Calculated properties

NaLi3H4 [Pm-3m] by PBEsol+D3(BJ) -> cell volume per atom 8.9 Å³/atom
rock-salt NaBr by DFT-r2SCAN -> cell volume per atom 26.4 Å³/atom [measured: volume 26.64 Å³/atom (diffraction)]
Fe9Y2Gd [R3m, rhombohedral] by SevenNet-l3i5 (machine-learned potential) -> cell volume per atom 15.4 Å³/atom
InAgI2 [I4/mcm, tetragonal] by WC -> cell volume per atom 31.3 Å³/atom
Ag2Ba2CS [P-6m2, hexagonal] by PET-OMAD-S (machine-learned potential) -> cell volume per atom 23.0 Å³/atom
Ti3GeO8 [P2, monoclinic] by PET-MAD-S 1.6 (machine-learned potential) -> cell volume per atom 9.9 Å³/atom
TaVO5 [P2/m] by DFT-PBEsol -> cell volume per atom 12.4 Å³/atom [measured: TaVO5 (Pnma): volume 16.19 Å³/atom (diffraction)]
AlGa2Sb3 [Imm2, orthorhombic] by DFT-r2SCAN -> cell volume per atom 29.1 Å³/atom
Al2Ga2C3 [R-3m, rhombohedral] by PET-MAD-S 1.6 (machine-learned potential) -> cell volume per atom 12.0 Å³/atom
CaSnO3 [I4/mcm] by DFT-PBE -> cell volume per atom 12.9 Å³/atom [measured: CaSnO3 (Pm-3m): volume 10.97 Å³/atom (diffraction)]
zinc-blende InN by optB88-vdW -> cell volume per atom 16.4 Å³/atom [measured: InN (P63mc): volume 15.39 Å³/atom (diffraction)]
Bi2Sb2S3Se3 [P1, triclinic] by PBE+D3 -> cell volume per atom 26.7 Å³/atom
RuTiO4 [Cmmm, orthorhombic] by DFT-PBEsol -> cell volume per atom 10.4 Å³/atom
TiZrHf2O8 [C222, orthorhombic] by PET-OMat-S (machine-learned potential) -> cell volume per atom 13.7 Å³/atom
GaIn4P5 [Imm2, orthorhombic] by DFT-PBEsol -> cell volume per atom 24.3 Å³/atom
AlGa [Cmmm, orthorhombic] by DFT-PBEsol -> cell volume per atom 16.9 Å³/atom
Nb3O7F [Cmmm] by DFT-PBE -> cell volume per atom 12.3 Å³/atom
AlSb [F-43m, cubic] by MACE-MPA-0+D3(BJ) (machine-learned potential) -> cell volume per atom 28.9 Å³/atom [measured: volume 28.86 Å³/atom (diffraction)]
SrCuNiAs2 [I-4m2] by MACE-MPA-0 (machine-learned potential) -> cell volume per atom 18.5 Å³/atom
Zr4HfN5 [I4/m, tetragonal] by DFT-PBEsol -> cell volume per atom 11.7 Å³/atom
K2Ag2TiTe4 [P42/mcm] by DFT-r2SCAN -> cell volume per atom 33.3 Å³/atom
TaMo3Se8 [Cm] by r2SCAN+D3(BJ) -> cell volume per atom 20.7 Å³/atom
Ba6SiGeO10 [I-42m, tetragonal] by DFT-PBE -> cell volume per atom 17.6 Å³/atom
BiSb3STeSe4 [Cm, monoclinic] by PBE+D3(BJ) -> cell volume per atom 27.5 Å³/atom
BiY2SbO7 [Imma, orthorhombic] by SevenNet-l3i5+D3(BJ) (machine-learned potential) -> cell volume per atom 13.9 Å³/atom
GaCu2ScO4 [P-3m1, trigonal] by DFT-PBEsol -> cell volume per atom 11.7 Å³/atom
SbSeI [Pnma] by PBE+D3(BJ) -> cell volume per atom 30.7 Å³/atom [measured: volume 31.15 Å³/atom (diffraction)]
Ga2In2P3As [R3m, rhombohedral] by DFT-PBE -> cell volume per atom 24.4 Å³/atom
KNO3-IV by PBEsol+D3 -> cell volume per atom 15.0 Å³/atom [measured: volume 15.96 Å³/atom (298 K, diffraction)]
ThSe3 [P21/m, monoclinic] by rVV10 -> cell volume per atom 29.8 Å³/atom
Li4Mg8Ga3Ag [Pm-3m] by PET-MAD-S 1.6 (machine-learned potential) -> cell volume per atom 18.0 Å³/atom
CoNiSi4 [R-3m] by DFT-PBEsol -> cell volume per atom 12.6 Å³/atom